Relaxed structures from a DFT study of Ir on Mo's site in MoSe2 (P63/mmc)

They can include metastable forms and reference structures, such as a clean host or a free molecule. Learned potentials proposed many of the starting structures, and made any amorphous part.

A periodic cell (IrMo17Se36, net moment 3 μB), relaxed in DD-RSH-CAM with forces of up to 0.11 eV/Å left:
54
Lattice="9.916 0 0 4.958 8.5875 0 0 0 13.0926" pbc="T T T"
Se 4.952 0.94 1.617
Se 3.304 3.817 1.641
Se 6.611 3.819 1.641
Se 4.959 6.681 1.644
Se 8.285 6.688 1.599
Se 11.55 6.681 1.612
Se 1.653 0.932 1.669
Se 8.286 0.967 1.702
Se 9.901 3.832 1.664
Mo 3.336 1.904 3.274
Mo 6.549 1.908 3.274
Ir 9.964 1.94 3.273
Mo 4.956 4.769 3.274
Mo 8.236 4.836 3.274
Mo 11.582 4.806 3.274
Mo 6.659 7.572 3.274
Mo 9.906 7.624 3.274
Mo 13.181 7.576 3.274
Se 8.286 0.966 4.846
Se 1.654 0.932 4.88
Se 4.951 0.939 4.931
Se 3.304 3.816 4.906
Se 6.612 3.818 4.907
Se 9.901 3.832 4.883
Se 4.959 6.679 4.904
Se 8.285 6.688 4.948
Se 11.551 6.681 4.936
Se 3.304 1.908 8.183
Se 6.61 1.908 8.183
Se 9.915 1.908 8.184
Se 4.957 4.77 8.184
Se 8.263 4.77 8.184
Se 11.567 4.77 8.183
Se 6.61 7.633 8.184
Se 9.916 7.634 8.185
Se 13.221 7.634 8.183
Mo 1.655 0.958 9.82
Mo 4.961 0.959 9.82
Mo 8.268 0.958 9.82
Mo 3.308 3.82 9.82
Mo 6.614 3.82 9.82
Mo 9.919 3.819 9.82
Mo 4.961 6.683 9.82
Mo 8.266 6.682 9.82
Mo 11.573 6.683 9.82
Se 3.304 1.908 11.457
Se 6.611 1.907 11.457
Se 9.915 1.907 11.457
Se 4.957 4.77 11.456
Se 8.263 4.769 11.457
Se 11.567 4.77 11.457
Se 6.61 7.633 11.456
Se 9.917 7.633 11.455
Se 13.221 7.633 11.457

A periodic cell (IrMo17Se36, net moment 1 μB), relaxed in DD-RSH-CAM with forces of up to 0.16 eV/Å left:
54
Lattice="9.916 0 0 4.958 8.5875 0 0 0 13.0926" pbc="T T T"
Se 4.952 0.946 1.614
Se 3.279 3.804 1.648
Se 6.606 3.821 1.637
Se 9.889 3.897 1.626
Se 4.956 6.651 1.641
Se 8.296 6.682 1.582
Se 11.54 6.688 1.596
Se 1.629 0.905 1.685
Se 8.37 0.993 1.756
Mo 3.313 1.878 3.274
Mo 6.545 1.916 3.274
Ir 10.055 2.093 3.274
Mo 4.942 4.745 3.274
Mo 8.229 4.835 3.274
Mo 11.539 4.809 3.273
Mo 6.679 7.503 3.274
Mo 13.167 7.532 3.273
Mo 9.911 7.635 3.274
Se 8.37 0.992 4.792
Se 1.629 0.904 4.864
Se 4.952 0.945 4.934
Se 3.278 3.804 4.9
Se 6.607 3.821 4.911
Se 9.89 3.898 4.921
Se 4.956 6.651 4.907
Se 8.297 6.681 4.966
Se 11.542 6.688 4.951
Se 3.302 1.904 8.182
Se 6.609 1.905 8.182
Se 9.914 1.905 8.184
Se 4.954 4.766 8.183
Se 8.259 4.767 8.185
Se 11.566 4.768 8.183
Se 6.608 7.631 8.184
Se 9.915 7.633 8.186
Se 13.22 7.632 8.182
Mo 1.654 0.955 9.821
Mo 4.96 0.957 9.82
Mo 8.266 0.956 9.82
Mo 3.306 3.816 9.82
Mo 6.611 3.816 9.821
Mo 9.918 3.816 9.82
Mo 4.959 6.679 9.819
Mo 8.265 6.681 9.82
Mo 11.572 6.681 9.82
Se 3.302 1.904 11.459
Se 6.61 1.904 11.458
Se 9.914 1.905 11.457
Se 4.954 4.766 11.457
Se 8.26 4.767 11.455
Se 11.567 4.767 11.456
Se 6.607 7.63 11.456
Se 9.916 7.631 11.455
Se 13.22 7.631 11.457

A periodic cell (IrMo17Se36, atomic moments summing to 0.9 μB), relaxed in r2SCAN+rVV10:
54
Lattice="9.916 0 0 4.958 8.5875 0 0 0 13.0926" pbc="T T T"
Se 1.768 0.887 1.555
Se 4.98 0.938 1.599
Se 3.27 3.82 1.627
Se 6.545 3.854 1.592
Se 4.949 6.711 1.628
Se 8.283 6.67 1.59
Se 11.557 6.688 1.566
Se 8.321 1.038 1.717
Se 9.874 3.728 1.714
Ir 10.167 1.762 3.272
Mo 3.323 1.875 3.273
Mo 6.519 1.992 3.274
Mo 4.928 4.785 3.273
Mo 8.136 4.808 3.273
Mo 11.559 4.842 3.273
Mo 6.662 7.627 3.273
Mo 9.936 7.607 3.272
Mo 13.165 7.598 3.272
Se 8.323 1.038 4.828
Se 9.875 3.726 4.829
Se 4.979 0.937 4.946
Se 3.27 3.82 4.918
Se 4.948 6.71 4.918
Se 1.768 0.887 4.99
Se 6.546 3.855 4.955
Se 8.283 6.671 4.955
Se 11.558 6.689 4.979
Se 3.303 1.911 8.163
Se 6.608 1.912 8.161
Se 9.913 1.909 8.16
Se 4.949 4.774 8.161
Se 8.259 4.77 8.161
Se 11.561 4.771 8.159
Se 6.606 7.632 8.164
Se 9.913 7.636 8.163
Se 13.216 7.638 8.159
Mo 1.652 0.959 9.818
Mo 4.96 0.961 9.819
Mo 8.264 0.961 9.819
Mo 3.301 3.825 9.819
Mo 6.607 3.824 9.819
Mo 9.915 3.819 9.819
Mo 4.953 6.686 9.819
Mo 8.264 6.683 9.819
Mo 11.568 6.684 9.819
Se 3.303 1.911 11.475
Se 6.609 1.911 11.477
Se 9.914 1.908 11.476
Se 4.949 4.774 11.476
Se 8.26 4.769 11.477
Se 11.561 4.771 11.478
Se 6.606 7.632 11.474
Se 9.913 7.634 11.474
Se 13.216 7.638 11.478
